{"formula": "Cs2NiF6", "sg": "Fm-3m", "xc": "GGA-PBE", "volume [Å³/atom]": 20.8}
{"formula": "orthorhombic MoGe2", "case": "+1% uniaxial strain parallel to [001]", "xc": "GGA-PBE", "volume [Å³/atom]": 16.1, "observed": "unstrained MoGe2 (Pnma): volume = 15.65 Å³/atom (diffraction)"}
{"formula": "LiCuIn2S4", "sg": "I-4", "xc": "r²SCAN", "formation energy [eV/atom]": -0.90}
{"formula": "TiHf2TaO8", "sg": "P2", "xc": "SCAN", "remark": "doubtful: the average over energy may be far from the value at the Fermi level itself, and can even change the other way", "density of states within about 0.4 eV of the Fermi level [states/eV per atom]": 0.262, "spin polarisation near the Fermi level [%]": 82.64}
{"formula": "ordered Mg0.375Cd0.125Zn0.5O", "sg": "Pm", "xc": "GGA-PBE", "calculated smallest direct gap [eV]": 1.408}
{"formula": "HfSnS4", "sg": "P-3m1", "case": "(0001) biaxial strain, ε = -1.2%", "xc": "GW (G0W0@PBE)", "calculated band gap [eV]": 1.94}
{"formula": "ScGaO3", "sg": "Pm-3m", "xc": "GGA-PBEsol", "remark": "without LO-TO splitting", "highest zone-center phonon [cm-1]": 665}
{"formula": "ordered Hf0.5Zr1.5Au3In3", "sg": "I-42m", "xc": "GGA-PBE", "lattice constant a [Å]": 6.093, "lattice constant c [Å]": 17.64, "density [g/cm³]": 11.78, "mean distance to the nearest neighbour [Å]": 3.036, "shortest distance from In to its first shell of neighbours [Å]": 3.030, "longest distance from In to its first shell of neighbours [Å]": 3.127}